Compound; Space group; lab value; Theory; Result
Mg1 Rb2 Te2; Ibam, #72; -; r2SCAN; "density 3.63 g/cm³; energy above competing phases -34 meV/atom; cohesive energy 2.81 eV/atom"
defect chalcopyrite cadmium aluminum selenide; I-4, #82; density = 4.54 g/cm³ (tetragonal, chalcopyrite type, calculated from X-ray cell); r2SCAN; "density 4.39 g/cm³; energy above competing phases -24 meV/atom; cohesive energy 3.60 eV/atom"
orthorhombic PdSe2; Pbca; volume = 21.20 Å³/atom (diffraction); r2SCAN; volume 23 Å³ per atom
Ca2Ni12As7; P-6; -; r2SCAN; "spin polarisation of the current, negative for the minority spin 0.00 %; lowest plasma frequency of any direction 1.85 eV; highest plasma frequency of any direction 3.53 eV; resistivity times mean free path 18.1 10⁻¹⁶ Ω m²; resistivity times mean free path, along the best axis 10.2 10⁻¹⁶ Ω m²; resistivity times mean free path, along the worst axis 29.6 10⁻¹⁶ Ω m²"